First-principles data

DFT-PBEsol gives W2Te (space group C2/m, No. 12) an atomic volume of 19 A^3/atom. r²SCAN+D3(BJ) gives Nb2CSe2 (space group R-3m, No. 166) (initial symmetry R-3m) a N(E) within ~0.2 eV of EF of 0.217 states/eV per atom and a ΔE (vs. P-3m1 phase) of 2.63 meV atom⁻¹. As measured, unstrained Pt (Fm-3m) has a volume of 15.08 Å³/atom (diffraction). DFT-HSE06 predicts that platinum (space group R-3m, No. 166) (biaxially strained by -1% in the (0001) plane) has an atomic volume of 15 A^3/atom. r²SCAN+D3(BJ) gives C2Cl4N3P (space group Cmcm, No. 63) (under an applied pressure of 6 GPa) a unit cell dimension a of 6.334 Å, a lattice parameter b of 12.27 Å, a length of lattice vector c of 8.028 Å, a crystallographic density Dx of 2.543 g cm⁻³, an average nearest-neighbor distance of 1.548 Å and a shortest bond length from Cl to its first coordination sphere of 1.726 Å. HSEsol predicts that LiRbH2Br2Cl2 (space group C2, No. 5) (uniaxial strain ε = -2.4% along [010]) has a calculated smallest valence-to-conduction band gap at the same k-point of 5.546 eV. DFT-PBEsol gives Ge2HfSiO8 (space group Pmmm, No. 47) an average electron effective mass of 0.32 m_e. PBE0 predicts that Ge2SnSSe2 (space group Imm2) has a calculated bandgap energy of 0.6 eV. DFT-r2SCAN predicts that Pt3Cu3Ga2 (space group Pmmm) has a ΘD (elastic) of 312.3 K. DFT-r2SCAN predicts that ordered In0.5Ga0.5Sb (space group P4/mmm, No. 123) (uniaxial strain ε = +1% along [110]) (remark: doubtful: the k-mesh, or the interpolation on it, may be too coarse) has a total energy per atom referenced to zero strain of 0.937 meV atom⁻¹ and a uniaxial stress (tension positive) of 1.032 GPa. DFT-r2SCAN predicts that B2 ZnLu (space group Pm-3m, No. 221) (biaxially strained by -2.4% in the (001) plane) (remark: doubtful) has a strain perpendicular to the (001) plane of 2.310 %. vdW-DF-cx predicts that CsSnTe2 (space group I4/mcm) has a N(E) within ~0.2 eV of EF of 0.392 states/eV per atom. r²SCAN+rVV10 predicts that ReMoTiSe6 (space group Cm, No. 8) (biaxially strained by -3.6% in the (010) plane) has a N(E) within ~0.2 eV of EF of 0.221 states/eV per atom, a total energy per atom referenced to zero strain of 21.10 meV atom⁻¹ and an average of the two in-plane principal stresses (tension taken as positive) of -4.645 GPa. rSCAN predicts that Ga2HgTe2Se2 (space group P1, No. 1) has a hole effective mass (harmonic mean over directions) of 0.261 m_e. DFT-r2SCAN gives Rh4NiPdZn6 (space group I4/mmm) a N(E) within ~0.4 eV of EF of 0.522 states/eV per atom. HSE06+D3 predicts that O2ClF (space group Cc, No. 9) has a crystallographic density Dx of 2.134 g cm⁻³, an average nearest-neighbor distance of 1.480 Å and an interaxial angle β in the conventional cell of 116.8 degrees. SevenNet-l3i5+D3(BJ) (machine-learned potential) predicts that LaFI2 (space group P63/mmc) has a C44 of 4.88 GPa and a Poisson's ratio from the Hill-averaged bulk and shear moduli of 0.307. PET-OMAD-S (machine-learned potential) predicts that GeSn3TeSe3 (space group Immm, No. 71) has a highest zone-center phonon frequency of the computed cell of 152.2 cm-1. DFT (LDA) gives CrRePt6 (space group P4/mmm) a N(E) within ~0.2 eV of EF of 1.028 states/eV per atom, a spin polarization near EF of 23.63 % and a largest single-site spin moment (m_max) of 2.908 Bohr magnetons. Measurements on GaCr3 (Pm-3n) find a volume of 12.58 Å³/atom (diffraction). MS-PBEl gives GaCr3 (space group Pm-3n, No. 223) an atomic volume of 12 A^3/atom. r²SCAN+D4 predicts that bismuthyl fluoride (space group R-3m, No. 166) (+4.5% [1-100]/[0001] shear strain) (remark: doubtful) has a hole effective mass (harmonic mean over directions) of 1.899 m_e. DFT-r2SCAN gives Mg2AlSi2 (space group Immm) (+1.6% uniaxial strain along [010], other dimensions held) an average nearest-neighbor distance of 2.595 Å, a shortest bond length from Al to its first coordination sphere of 2.572 Å and a longest Al bond length in the first coordination shell of 2.572 Å. DFT-PBEsol gives Fe3PtNi2 (space group Cmmm) a magnetic moment per atom of 1.6 μ_B/atom. SG4 predicts that Ga3Al3Sb4As2 (space group P3m1, No. 156) has a calculated bandgap energy of 0.0 eV. DFT-PBEsol predicts that FeCe2Ge4 (space group Amm2, No. 38) (uniaxial strain ε = +1% along [100]) has an atomic volume of 20 A^3/atom.